First-principles data

GeSSe in P3m1 | PBE+D3(BJ) (remark: without LO-TO splitting) | highest zone-center phonon: 350 cm⁻¹
HfTiO4 in P-421m, +6.75% shear strain between [100] and [001] | GLLB-SC | computed smallest direct gap: 4.511 eV
Fe7IrMnNi5 in P4mm | DFT-PBEsol (remark: doubtful) | magnetic moment: 1.20 μB per atom
tetragonal Ba<sub>2</sub>TiSnO<sub>6</sub> in P4/mmm, -1.5% biaxial strain parallel to (001), zero out-of-plane strain | DFT-PBEsol | mean in-plane stress, positive in tension: -6.430 GPa
monoclinic AgCu<sub>2</sub>Ge in Pm, uniaxial strain ε = -1.5% along [010] | DFT-PBE | density of states within about 0.2 eV of the Fermi level: 0.284 states/eV per atom | uniaxial stress, positive in tension: -0.957 GPa
orthorhombic SrPbZr<sub>2</sub>O<sub>6</sub> in Pmm2, uniaxial strain ε = -3.6% along [010] | DFT (LDA) | computed band gap: 3.48 eV
monoclinic CuGaSSe in Cc, -0.75% (001) biaxial strain | HSE06+D3(BJ)-ATM | computed band gap: 1.56 eV; vs lab value: unstrained CuGaSSe (I-42d): band gap = 2.08 eV (experimental value quoted from Samanta)
Ta3Nb3Br16 in Cm | SevenNet-l3i5+D3(BJ) (machine-learned potential) | volume: 25.5 Å³ per atom
Sr2LaNbO6 in I4/m | MACE-MPA-0 (machine-learned potential) | formation energy: -3.12 eV per atom
orthorhombic Ba<sub>2</sub>Hf<sub>2</sub>O<sub>5</sub>S in Pmmm, external pressure of 12 GPa | DFT-PBE | volume: 15.4 Å³ per atom
B2 PtMn in Pm-3m | MACE-MPA-0 (machine-learned potential) (remark: not the ground state) | formation energy: -0.38 eV per atom
trigonal ordered Ge<sub>0.5</sub>Si<sub>0.5</sub>O<sub>2</sub> in P-3m1 | HSE06@PBE | computed band gap: 5.62 eV
orthorhombic GaAlNP in Pmc2<sub>1</sub>, +1.5% (001) biaxial strain | DFT-PBEsol | lattice constant a: 3.558 Å | lattice constant b: 6.128 Å | lattice constant c: 5.644 Å | density: 3.823 g/cm³ | mean distance to the nearest neighbour: 2.054 Å | shortest distance from Al to its first shell of neighbours: 1.904 Å
tetragonal Ba<sub>3</sub>Mn<sub>4</sub>Ge<sub>16</sub> in I4/mmm | DFT-PBE | lattice constant a: 6.699 Å | lattice constant c: 21.63 Å
spinel Co<sub>2</sub>SiO<sub>4</sub>, +1% (001) biaxial strain | DFT-PBE | density: 5.085 g/cm³ | mean distance to the nearest neighbour: 1.786 Å | shortest distance from Si to its first shell of neighbours: 1.666 Å | longest distance from Si to its first shell of neighbours: 1.666 Å | strain normal to the (001) plane: -0.930 %; vs lab value: unstrained Co2SiO4 (γ (spinel), Fd-3m): density = 5.173 g/cm³ (296 K, X-ray diffraction)
tetragonal ordered Mo<sub>0.5</sub>W<sub>0.5</sub>O<sub>3</sub> in P4mm, +2.25% (001) biaxial strain | LAK | energy relative to the unstrained cell: 17.22 meV/atom | mean in-plane stress, positive in tension: 8.950 GPa